Formula & Space group & Case & observed & Theory & Remark & Result \\
\hline
rock-salt ZrN & Fm$\bar{3}$m, #225 & carbon-on-nitrogen substitution ($\mathrm{C_{N}}$), 1 of 16 replaced & - & LDA & doubtful: it includes the strain energy of another functional's geometry & substitution energy E$_{sub}$ 2.32 eV \\
Pt$_5$La & P6/mmm, #191 & - & a = 5.39, c = 4.38 Å (quoted from Pearson's handbooks) & GGA-PBE & - & ρ 16.20 g/cc; mean nearest-neighbour (NN) spacing 2.792 Å; a 5.451 Å; unit-cell parameter c 4.438 Å; average nearest-neighbor distance around Pt (CN = 6) 2.721 Å \\
CrBr$_3$ & R$\bar{3}$, #148 & nanosheet, 1 monolayer & - & r2SCAN+rVV10 & - & highest spin magnetic moment among all atomic sites 3.041 μ_B \\
ordered Cs$_{1.5}$K$_{0.5}$PbO$_3$ & Pm, #6 & - & - & GGA-PBEsol & - & ρ 6.188 g/cc; mean nearest-neighbour (NN) spacing 2.354 Å; a 6.590 Å; lattice parameter b 6.056 Å; unit-cell parameter c 6.847 Å; β (conventional cell) 111.4 ° \\
SrCd & - & (110) film, about 11 Å thick, with La for the outermost Sr & - & GGA-PBEsol & - & electronic density of states near the Fermi level (within about 0.2 eV) 0.858 states/eV per atom \\
ordered Ga$_{0.8}$Al$_{0.2}$P$_{0.2}$As$_{0.8}$ & Imm2, #44 & (100) surface plane, 4.0 Å thick film & - & r²SCAN & - & ionization energy 5.63 eV \\
rutile SnO$_2$ & P4$_2$/mnm, #136 & (100) surface plane, 9.5 Å thick film & - & GGA-PBEsol & - & mean nearest-neighbour (NN) spacing 2.037 Å; extent of the slab's atomic coordinates along the surface normal 9.297 Å; minimum distance between any two atoms 2.010 Å \\
MnSb & P6$_3$/mmc, #194 & (11$\bar{2}$0) surface plane, 6.0 Å thick film & - & r²SCAN & - & electronic density of states near the Fermi level (within about 0.2 eV) 0.414 states/eV per atom; spin polarization near the Fermi level 12.15 %; highest spin magnetic moment among all atomic sites 3.826 μ_B \\
CaCoAuAl9 & P-6m2 & Ga substituting for Al (10-fold site), 1 in 18 & - & LDA & doubtful: it includes the strain energy of another functional's geometry & substitution energy E$_{sub}$ 0.13 eV \\
α-GeSe & Pnma, #62 & - & - & r2SCAN+rVV10 & - & directional harmonic mean hole mass ⟨1/m$_h$*⟩⁻¹ 0.404 m_0 \\
Pb & Fm-3m & - & a = 4.949 Å (fcc), density 11.342 g/cm³ (near STP) & GGA-PBEsol & - & a 4.938 Å; ρ 11.43 g/cc; mean nearest-neighbour (NN) spacing 3.491 Å; average nearest-neighbor distance around Pb (CN = 12) 3.491 Å \\
ordered Hf$_2$Zr$_{0.5}$Ti$_{0.5}$N$_2$ & Pm, #6 & - & - & LAK & doubtful: it includes the strain energy of another functional's geometry & mixing energy relative to Hf$_2$ZrN$_2$ and Hf$_2$TiN$_2$ in the P2/m structure 12.36 meV per atom \\
LiCdSn & P63/mmc & (11-20) surface, 9.6 Å film & - & PET-MAD-S 1.6 (machine-learned potential) & - & surface energy γ 0.53 J m-2 \\
ordered Sn$_{0.5}$Si$_{0.5}$O$_2$ & P2$_1$, #4 & neutral oxygen self-interstitial ($\mathrm{O_{i}}$), 24-atom supercell & - & GGA-PBE & - & maximum atomic displacement in the host lattice 0.873 Å \\
ordered Mg$_{0.4}$Cd$_{0.6}$O & C2/m, #12 & neutral vacant magnesium site ($\mathrm{Va_{Mg}}$), 30-atom cell, μ$_i$ = μ$_i$(pure element) & - & GGA-PBE & - & ΔE$_f$ 6.86 eV \\
Ga$_2$InAl$_3$P$_3$As$_3$ & Cm, #8 & sulfur-on-phosphorus substitution ($\mathrm{S_{P}}$) (site 1 of 2), 1 of 9 replaced & - & GGA-PBEsol & - & a 6.902 Å; lattice parameter b 11.94 Å; unit-cell parameter c 6.887 Å; ⟨d$_{NN}$⟩ (dopant site, 4-fold coordination) 2.493 Å; ΔV/V (per-atom volumes) 0.205 % \\